Simulation summary

| formula | symmetry | case | method | remark | highest Γ-point phonon frequency [1/cm] | lab value |
|---|---|---|---|---|---|---|
| MgSnN$_2$ (magnesium tin nitride) | R3m | +3% strain applied along the [0001] axis | SevenNet-0+D3(BJ) (machine-learned potential) | without LO-TO splitting | 626 | - |
| NiCu2Zn | P4/mmm | - | LDA | without LO-TO splitting | 274 | - |
| wurtzite gallium(III) arsenide | - | +2% (10$\bar{1}$0) biaxial strain, out-of-plane dimension fixed | MACE-MPA-0 (machine-learned potential) | without LO-TO splitting | 234 | GaAs (P63mc): highest zone-centre phonon = 267 cm⁻¹ (nanostructure, Raman scattering at room temperature) |
| MoSi2-type Au$_2$Al | - | - | PBEsol | without LO-TO splitting | 200 | - |
| tetragonal perovskite lead titanium oxide | - | -3% strain applied along the [100] axis | PBE | without LO-TO splitting | 756 | unstrained PbTiO3 (tetragonal, P4mm): highest zone-centre phonon = 794 cm⁻¹ (single crystal, A1(LO3) mode, Raman) |
| K1 O2 Sc1 | R$\bar{3}$m | - | LDA | without LO-TO splitting | 540 | - |
| ordered Ge$_{0.25}$Si$_{0.75}$ | Pmn2$_1$ | - | Tersoff (force field) | without LO-TO splitting | 524 | Ge0.25Si0.75 (diamond-type random alloy, Fd-3m): highest zone-centre phonon = 502 cm⁻¹ (film, 300 K, Raman scattering) |
| ZrO$_2$ (zirconium oxide) | P4$_2$/nmc | - | r2SCAN | without LO-TO splitting | 650 | highest zone-centre phonon = 648 cm⁻¹ (tetragonal, powder, Raman spectroscopy) |